compound	symmetry	system	method	remark	result	measured
cubic MgZr₃P	Pm3̄m, no. 221	-	PBEsol	-	Hill-averaged Poisson ratio 0.272; longitudinal sound speed in the polycrystalline material 6.043 km/s; shear sound speed (polycrystalline) 3.384 km/s; Debye temperature from elastic constants 393.7 K	-
NbMo3SSe7	P3m1	-	rVV10	-	V/N 21.3 A^3/atom	-
orthorhombic CoZn	Pmmn, no. 59	on the lattice of PdZn	SCAN+rVV10	-	magnetic moment per atom 0.77 μ_B/atom	-
trigonal HfNbCGe	P3̄m1, no. 164	+1.2% biaxial strain in the (11-20) plane	r²SCAN	-	calculated electronic band gap 0.00 eV	-
triclinic Pb₃HgTe₄	P1, no. 1	-	HSE06	-	calculated minimum vertical band gap 1.219 eV	-
hexagonal MnAl₆Sn₂	P6̄2m, no. 189	-	HSE06	doubtful	ΔHf 0.14 eV/atom	-
LiH4PCO3	P21/c	-	SevenNet-0+D3(BJ) (machine-learned potential)	-	V/N 9.7 A^3/atom	volume 9.95 Å³/atom (85 K, diffraction)
monoclinic ordered Ba₀.₅Sr₀.₅Si₂	P2/m, no. 10	-	r²SCAN	-	cell length a 5.278 Å; length of lattice vector b 4.021 Å; length of lattice vector c 6.949 Å; ρ_calc 3.798 g/cm3; mean distance to the closest neighbouring atom 2.687 Å; β (conventional cell) 90.29 deg	-
monoclinic V₅Al	C2/m, no. 12	-	HSE06	-	compression modulus 187 GPa	-
Eu2MgZnAl6	C222	+3% biaxial strain in the (100) plane	r²SCAN	doubtful	electronic density of states near the Fermi level (within about 0.2 eV) 0.480 states/eV per atom	-
inverse perovskite Ba₃GeO	Pnma, no. 62	+3.6% shear strain between [001] and [100]	r²SCAN	-	strain energy Es 2.845 meV per atom; shear stress 0.815 GPa	-
tetragonal VFe₃	I4/mmm, no. 139	-	N12	doubtful	electronic density of states near the Fermi level (within about 0.2 eV) 0.939 states/eV per atom; avg. Fermi velocity vF 3.318 10⁵ m/s; degree of spin polarisation around EF -40.56 %; largest atomic spin magnetic moment 2.061 Bohr magnetons	-
trigonal Co₃Pt₂Ni	P3m1, no. 156	-	LDA	doubtful: it includes the strain energy of another functional's geometry	ΔHf 0.09 eV/atom	-
tetragonal Pd₂Pt₂Al	I4/mmm, no. 139	+3% uniaxial strain along [100]	EAM (force field)	-	V/N 15.3 A^3/atom	-
Zr2TiBi	Cmcm	-	PET-MAD-S 1.6 (machine-learned potential)	doubtful: it relaxed to a cell whose proportions differ from the given one's by over 8%	Hill shear modulus 26.58 GPa; polycrystalline Young's modulus (Hill) 71.80 GPa; Hill-averaged Poisson ratio 0.351; longitudinal sound speed in the polycrystalline material 3.816 km/s; shear sound speed (polycrystalline) 1.829 km/s; Debye temperature from elastic constants 215.5 K	-
HfZr2In	P4/mmm	-	HSE06	doubtful: it includes the strain energy of another functional's geometry	ΔHf -0.22 eV/atom	-